DFT results

- RbMg₄Sb₃ in P4/mmm: DFT (PBEsol) mean atomic volume 30.6 Å^3/atom
- NaAgZnSiTe₄ in I4̄: hybrid DFT (HSE06) mean atomic volume 31.6 Å^3/atom
- B₇P₂As₃Sb₂ in R3m: DFT (r2SCAN) mean atomic volume 14.3 Å^3/atom
- Ag2CdSiS4 in Pmn21: PET-OMAD-S (machine-learned potential) mean atomic volume 21.5 Å^3/atom
- GeO₂ in I4/m: DFT (PBEsol) mean atomic volume 11.5 Å^3/atom [experimental value: GeO2 (P42/mnm): volume = 9.21 Å³/atom (diffraction)]
- LuNbO₄ in C2/m: r²SCAN+rVV10 mean atomic volume 14.7 Å^3/atom
- Co₄Al₃Ge in P4/mmm, biaxially strained by -1% in the (001) plane: DFT (PBEsol) mean atomic volume 11.3 Å^3/atom
- PdAuIn₂ in Fm3̄m: PET-OMAD-S (machine-learned potential) mean atomic volume 18.3 Å^3/atom
- AlSb, biaxially strained by -0.75% in the (110) plane: DFT (r2SCAN) mean atomic volume 29.2 Å^3/atom [experimental value: unstrained AlSb (F-43m): volume = 28.86 Å³/atom (diffraction)]
- ordered Mg₀.₈Hg₀.₂O in C2/m: DFT (PBEsol) mean atomic volume 10.4 Å^3/atom
- PbGe8Si3 in P3m1: MS2 mean atomic volume 23.3 Å^3/atom
- ZrPt2Se6 in P-3m1: HSE06+D3(BJ) mean atomic volume 20.8 Å^3/atom
- HfZn in Pm3̄m: hybrid DFT (HSE06) mean atomic volume 18.0 Å^3/atom
- 3R-MoSSe in R3m, under an applied pressure of 2 GPa: r²SCAN+D3(BJ) mean atomic volume 18.4 Å^3/atom
- Sn₅Se₇ in C2/m: HISS mean atomic volume 27.3 Å^3/atom
- Ti₂Se in P6₃/mmc, biaxially strained by -3.6% in the (0001) plane: DFT-LDA mean atomic volume 15.8 Å^3/atom [experimental value: unstrained Ti2Se (Pnnm): volume = 16.46 Å³/atom (diffraction)]
- Na₂BaSiTe₄ in I4̄2m: DFT (PBEsol) mean atomic volume 33.8 Å^3/atom
- Al₄N₃P in Pm, biaxially strained by +3% in the (001) plane: DFT (r2SCAN) mean atomic volume 13.0 Å^3/atom
- CuCd₂InSe₄ in Cm, biaxially strained by +2% in the (010) plane: SevenNet-0 (machine-learned potential) mean atomic volume 28.2 Å^3/atom
- Sn₅GeSi₃C in Cm, biaxially strained by -1.5% in the (001) plane: PET-OMat-S (machine-learned potential) mean atomic volume 25.1 Å^3/atom
- moissanite-6H (SiC), biaxially strained by +2.4% in the (0001) plane: DFT (PBEsol) mean atomic volume 10.8 Å^3/atom [experimental value: unstrained SiC (6-layer polytype, P63mc): volume = 10.36 Å³/atom (diffraction)]
- HgTe in P3221: PET-OMat-S+D3(BJ) (machine-learned potential) mean atomic volume 30.4 Å^3/atom [experimental value: HgTe (F-43m): volume = 33.50 Å³/atom (diffraction)]
- BaSnSeO₆ in P312: DFT (r2SCAN) mean atomic volume 14.9 Å^3/atom
- CsIF₆ in R3̄, biaxially strained by +1% in the (101̄0) plane: vdW-DF3-opt2 mean atomic volume 18.6 Å^3/atom